Computed values

formula; space group; system; method; mean atomic volume [Å³ per atom]; expt.
Ba1 F7 Mn2; C2/c; -; PBE+U; 14.4; -
As1 Br1 Hg1 Zn1; R3m; -; PET-OMAD-S (machine-learned potential); 26.8; -
Ga1 In1 O6 Sc2; R3; uniaxially strained by -1.5% along [11-20]; MACE-MPA-0 (machine-learned potential); 11.7; -
Ga2 N1 Sb1; P-4m2; -; PBEsol+D3(BJ); 18.5; -
Cd2 S1 Se1; P3m1; -; DFT (PBEsol); 26.5; -
beta-FeB; Pnma; uniaxially strained by +1.5% along [010]; DFT (PBE); 8.0; unstrained FeB (Pnma): volume 8.23 Å³/atom (300 K, diffraction)
As1 In4 P3; Cm; under biaxial strain of +1% in the (010) plane; GFN1-xTB (tight binding); 27.2; -
wurtzite ZnSe; P6_3mc; -; DFT (PBEsol); 22.4; volume 22.39 Å³/atom (diffraction)
S1 Se3 Sn1 Zr1; P3m1; under biaxial strain of -1% in the (0001) plane; CHGNet 0.3.0+D3(BJ) (machine-learned potential); 23.6; -
Al1 In1 N10 Sc8; R-3m; 12 GPa; DFT (PBE); 10.8; -
Cu1 Ni2 Zn3; P4/mmm; under biaxial strain of -2% in the (110) plane; DFT (PBEsol); 11.5; -
Au; Im-3m; -; EAM (force field); 17.3; Au (Fm-3m): volume 16.96 Å³/atom (diffraction)
Mg1 O2 Zn1; P3m1; ordered P3m1 structure with 33% unlike-atom pairs; optB88-vdW; 12.2; -
Nb3 O8 W1; Cmmm; under biaxial strain of +2% in the (010) plane; DFT (PBEsol); 11.9; -
Al3 As2 P1; P3m1; -; PBE+D2; 21.7; -
Al2 As1 Ga1 Sr1; P3m1; -; BLYP; 25.6; -